[r2SCAN+rVV10] Cu₃La₄Sb₈ [I4̄2m]: volume = 26 Å³/atom
[r2SCAN+U] strontium ferrate(IV) (SrFeO₃) [C222₁]: volume = 12 Å³/atom
[r2SCAN] BiRh₂Y [P4/mmm]: volume = 19 Å³/atom
[r2SCAN+rVV10] UBa₂As₃ [C2/m]: volume = 32 Å³/atom
[r2SCAN+U+rVV10] C6H12N2NiO6 [P21]: volume = 8 Å³/atom; vs observed: volume 8.67 Å³/atom (293 K, diffraction)
[r2SCAN] Mn₂Se₃ [C2/m]: volume = 22 Å³/atom
[r2SCAN] AcH3F6 [R3m]: volume = 14 Å³/atom
[r2SCAN] PdIrTi₄ [P4/mmm]: volume = 16 Å³/atom
[r2SCAN] Mg2Ag3Zn2 [C2/m]: volume = 17 Å³/atom
[r2SCAN] Ru₂Sr₂As₂N [C2/m]: volume = 20 Å³/atom
[r2SCAN] Sc₄CSe [C2/c]: volume = 20 Å³/atom
[r2SCAN] Zr₅Sb₃Se [P6₃/mcm]: volume = 22 Å³/atom